Simulation summary

crystal & space group & theory & remark & result & experimental value \\
\hline
Na₄SiO₄ & No. 15 & HSE06 & - & calculated Eg (direct) 5.01 eV & - \\
HgZnO2 & P63/mmc & HSE06 & - & calculated Eg (direct) 2.31 eV & - \\
NaClO₃ & No. 198 & HSE06 & - & calculated Eg (direct) 7.52 eV & - \\
Ba2SbH & R-3m & HSE06 & - & calculated Eg (direct) 2.20 eV & - \\
In₂GaAlO₆ & No. 187 & r2SCAN+rVV10 & - & calculated Eg (direct) 2.84 eV & - \\
CsAs4O6Br & P6/mmm & HSE06 & - & calculated Eg (direct) 4.48 eV & - \\
Tb3NS3 & Pnma & r2SCAN & 4f levels left out & calculated Eg (direct) 1.71 eV & - \\
Cs₂HfF₆ & No. 164 & HSE06 & - & calculated Eg (direct) 9.68 eV & - \\
Lu₂HfO₄I₂ & No. 164 & r2SCAN+D4 & - & calculated Eg (direct) 2.94 eV & - \\
TaReO₆ & No. 4 & HSE06 & - & calculated Eg (direct) 2.53 eV & - \\
Zn₂BeS₃ & No. 44 & HSE06 & - & calculated Eg (direct) 4.19 eV & - \\
ScZrO2Br2 & Pmm2 & HSE06+D3 & - & calculated Eg (direct) 1.41 eV; theoretical density 4.59 g/cc & - \\
orthorhombic GeSe & - & HSE06 & - & calculated Eg (direct) 1.38 eV & smallest direct gap 1.21 eV (orthorhombic layered, 300 K, photoreflectance) \\
ZnAl₂O₄ spinel & No. 227 & PBE0 & - & calculated Eg (direct) 6.72 eV; theoretical density 4.62 g/cc & density 4.62 g/cm³ (gahnite) \\
Ca2RuH6 & Fm-3m & HSE06 & - & calculated Eg (direct) 3.91 eV & - \\
SrSi₂O₅ & No. 31 & r2SCAN & - & calculated Eg (direct) 5.61 eV & - \\